First-principles data

| Compound | Space group | measured | Theory | Result |
|---|---|---|---|---|
| KBaB5O9 | #14 | volume 12.29 Å³/atom (296 K, diffraction) | revPBE+D3 | volume 12.6 Å³ per atom |
| cubanite (CuFe2S3) | Pnma | ordered moment 3.2 μB (orthorhombic cubanite, single crystal, for Fe, neutron diffraction) | MS2 | spin moment of Fe 3.14 μB |
| LaRh | #63 | formation enthalpy -113 kJ/mol (298 K, high temperature calorimetry) | optB88-vdW | formation energy -0.80 eV per atom |
| Mn2Al3Si3O11(OH)3 | #11 | - | r²SCAN+D4 | formation energy -2.65 eV per atom |
| Cs2ZnGe3Te8 | #19 | band gap 1.07 eV (orthorhombic) | HSE06+D3 | calculated band gap 1.10 eV |
| A15 Nb3Ir | - | - | revPBE | formation energy -0.43 eV per atom |
| Ba2YInSe5 | #36 | - | r2SCAN meta-GGA | formation energy -1.93 eV per atom |
| FeSi2 | #64 | volume 12.54 Å³/atom (diffraction) | RPBE | volume 12.7 Å³ per atom |